First-principles data

BaAl2S4 (space group P4/nbm) by mBEEF (remark: doubtful: it includes the strain energy of another functional's geometry) => formation energy -1.75 eV/atom
(001) Hf4ScN4 surface (space group I4/m), 9.0 Å thick film by DFT (r2SCAN) => surface energy 1.66 J/m2
Mg3Y3RhAgCu (space group P3), neutral Mg vacancy, 27-atom cell, from the pure elements by optPBE-vdW (remark: doubtful: it includes the strain energy of another functional's geometry) => formation energy 1.31 eV
In3AlP2Sb2 (space group Fmm2), neutral Sb vacancy, 32-atom cell, from the pure elements by PET-OMat-S (machine-learned potential) => formation energy 1.78 eV
(010) FeGeOS surface (space group P212121), 3.6 Å thick film by HISS => largest spin moment on one atom 1.775 μB
In2S3 (space group Pbam) by r2SCAN+D3(BJ) => volume 23.9 Å³/atom; vs experimental value: In2S3 (R-3c): volume 21.83 Å³/atom (diffraction)
(101) anti-rutile dititanium nitride surface, 10.2 Å thick film by hybrid DFT (HSE06) => calculated band gap 0.00 eV
Al2Mo3W3 (space group R32) by PET-MAD-S 1.6 (machine-learned potential) => bulk modulus 206 GPa
(10-11) CuNi surface (space group R-3m), 4.3 Å thick film by hybrid DFT (HSE06) => net magnetic moment 0.46 μB/atom
YScInN3 (space group Pmmn) by hybrid DFT (HSE06) => formation energy -1.17 eV/atom
SrMg2InSn (space group I4mm), (100) surface, 7.0 Å film by HISS => density of states within about 0.2 eV of the Fermi level 0.372 states/eV per atom
Nb4Pb2Sr2BaO15 (space group P3m1) by r2SCANh => calculated band gap 4.03 eV
Al8CuPtRh2 (space group C222), neutral Al_Cu center, 48 atoms/cell by DFT (r2SCAN) => mean outward shift of the defect site's first shell of neighbours 0.079 Å, largest shift of a host atom 0.172 Å
Zn2Au2La (space group I4/mmm) by hybrid DFT (HSE06) => density of states within about 0.2 eV of the Fermi level 0.480 states/eV per atom
Rh2ZnB (space group Cmcm), (110) surface, 8.4 Å film by DFT (PBEsol) => work function 4.35 eV
Ti2Si2MoC5 (space group R3m), neutral V_C center (next to 1 Mo and 3 Si), relative to the pure elements, supercell of 40 atoms by hybrid DFT (HSE06) (remark: doubtful: it includes the strain energy of another functional's geometry) => formation energy 1.26 eV